DFT results

r2SCAN gives IrCoRhAl4 [Amm2] (under biaxial strain of +2% in the (001) plane) a calculated band gap of 0.00 eV.
PBEsol+DMFT gives Sr2Rh4NiSn3 [P-4m2] a calculated band gap of 0.00 eV.
r2SCAN gives Sc2AsTe [R-3m] (+3% uniaxial strain along [11-20], other dimensions held) a calculated band gap of 0.00 eV.
RS-DDH+SOC predicts that RhTeBr [R3m] has a calculated band gap of 1.11 eV.
DD-r2SCANH gives NaCl [R3m] a calculated band gap of 8.78 eV. In experiments on NaCl (NaCl type, Fm-3m), the band gap is 8.5 eV.
HISS gives UNi5Al2 [I4/mmm] a calculated band gap of 0.00 eV.
PBEsol+U gives wolframite-type MnMoO4 [P2/c] a calculated band gap of 0.91 eV.
TM predicts that alpha-TeO2 [P41212] (+1% uniaxial strain along [001]) has a calculated band gap of 3.02 eV. In experiments on unstrained TeO2 (P41212), the band gap is 3.58 eV (powder, 295 K, diffuse reflectance).
PBEsol gives Cu2HgGeSeTe3 [Cm] (+2.4% biaxial strain in the (001) plane, other dimensions held) a calculated band gap of 0.00 eV.
BEEF-vdW gives La2Cu2O5 [Pbam] (under biaxial strain of +1.2% in the (001) plane) a calculated band gap of 0.00 eV.
HSE06 predicts that TiC [P63/mmc] (at 8 GPa) has a calculated band gap of 0.00 eV.
HSE06 predicts that Ga5P2As2Sb [C2] has a calculated band gap of 1.69 eV.